DFT results

| Formula | Space group | System | Functional | Remark | Result | experiment |
|---|---|---|---|---|---|---|
| rhombohedral RhInF6 | R-3 | Ir_Rh, site fraction 1/4 | B1WC | - | calculated widest gap in the density of states around E_F 2.705 eV; calculated energy gap between occupied and unoccupied states 2.705 eV | - |
| LiFeW2O8 | C2/c | Sn substituting for Fe, 1 in 4 | r2SCAN+rVV10 | not the ground state | calculated widest gap in the density of states around E_F 1.649 eV; calculated energy gap between occupied and unoccupied states 0.000 eV | - |
| trigonal Al2GaP3 | P3m1 | - | HSE06+D3(BJ) | - | calculated widest gap in the density of states around E_F 2.272 eV; calculated energy gap between occupied and unoccupied states 2.272 eV | - |
| AgGaTe2 | P-4m2 | neutral Ag vacancy, 32-atom cell | HSE06 | - | calculated widest gap in the density of states around E_F 0.623 eV; calculated energy gap between occupied and unoccupied states 0.000 eV | undoped AgGaTe2 (I-42d): band gap 1.32 eV |
| tetragonal AlAgMg2Te4 | I-42m | Ti_Al, site fraction 1/5 | LDA | - | calculated widest gap in the density of states around E_F 1.216 eV; calculated energy gap between occupied and unoccupied states 0.000 eV | - |
| tetragonal perovskite HfSrO3 | - | Zr_Hf, site fraction 1/8 | DD-r2SCANH | - | calculated widest gap in the density of states around E_F 6.660 eV; calculated energy gap between occupied and unoccupied states 6.660 eV | undoped HfSrO3 (cubic perovskite, Pm-3m): band gap 6.1 eV |
| tetragonal GeO2 | - | B_Ge, with 6.25% boron | HSE06 | - | calculated widest gap in the density of states around E_F 2.161 eV; calculated energy gap between occupied and unoccupied states 1.600 eV; total magnetization of the cell 1 μB; largest atomic spin magnetic moment 0.771 μB | undoped GeO2 (rutile, P42/mnm): optical gap 5.35 eV (direct-allowed transition) |
| chalcopyrite MgSiAs2 | - | - | HSE06 | - | calculated widest gap in the density of states around E_F 1.816 eV; calculated energy gap between occupied and unoccupied states 1.816 eV | band gap 1.83 eV |
| trigonal FeMg2BaH8 | P-3m1 | - | r2SCAN+rVV10 | - | calculated widest gap in the density of states around E_F 1.903 eV; calculated energy gap between occupied and unoccupied states 1.903 eV | - |
| rhombohedral Zn2CdBeS4 | R3m | Cd_Zn× (site 2 of 2), periodic cell with 32 atoms | r²SCAN | - | calculated widest gap in the density of states around E_F 2.251 eV; calculated energy gap between occupied and unoccupied states 2.251 eV | - |
| orthorhombic CsB3H8 | Cmcm | Si_B (5-fold site), site fraction 1/18 | HSEsol | - | calculated widest gap in the density of states around E_F 2.989 eV; calculated energy gap between occupied and unoccupied states 1.704 eV; total magnetization of the cell 1 μB; largest atomic spin magnetic moment 0.062 μB | - |
| monoclinic Hg2BeTe3 | Cm | Ag_Hg, site fraction 1/12 | SCAN+rVV10 | - | calculated widest gap in the density of states around E_F 0.450 eV; calculated energy gap between occupied and unoccupied states 0.000 eV | - |